DFT results

ordered Ga$_{0.25}$Al$_{0.75}$Sb (I$\bar{4}$2m, #121) was studied in PET-OMAD-S (machine-learned potential) (remark: without LO-TO splitting), where its top zone-centre optical mode equals 328 cm⁻¹.
Within DFT-r2SCAN, MgTaRuIr (F$\bar{4}$3m, #216) (remark: without LO-TO splitting) is found to have a top zone-centre optical mode of 333 cm⁻¹.
Within DFT-r2SCAN, ordered Sc$_{0.5}$Al$_{0.5}$N (C2/m, #12) (remark: without LO-TO splitting) is found to have a top zone-centre optical mode of 723 cm⁻¹.
Within DFT-r2SCAN, CsPbO$_6$I (P312, #149) (pressure: 10 GPa) (remark: without LO-TO splitting) is found to have a top zone-centre optical mode of 720 cm⁻¹.
Within DFT-HSE06, rock-salt NbC (Fm-3m) (+0.75% uniaxial strain along [111]) (remark: without LO-TO splitting) is found to have a top zone-centre optical mode of 540 cm⁻¹. Measurements on unstrained NbC (Fm-3m) find a zone-centre TO phonon of 17 THz, or 567 cm⁻¹ (zone-centre optical mode, TO and LO not distinguished).
Within DFT-r2SCAN, cubic boron monoarsenide (F$\bar{4}$3m, #216) (shear strain of +1.8% between the [110] and [001] directions) (remark: without LO-TO splitting) is found to have a top zone-centre optical mode of 709 cm⁻¹. In experiments on unstrained BAs (zinc blende, F-43m), the highest zone-centre phonon is 698 cm⁻¹ (single crystal, 294 K, Raman spectroscopy).
AgIn$_2$Sn (P4mm, #99) was studied in DFT-HSE06 (remark: without LO-TO splitting), where its top zone-centre optical mode equals 111 cm⁻¹.
Within DFT-HSE06, ordered LaRuGe$_{0.5}$Si$_{0.5}$ (P4mm, #99) (pressure: 4 GPa) (remark: without LO-TO splitting) is found to have a top zone-centre optical mode of 359 cm⁻¹.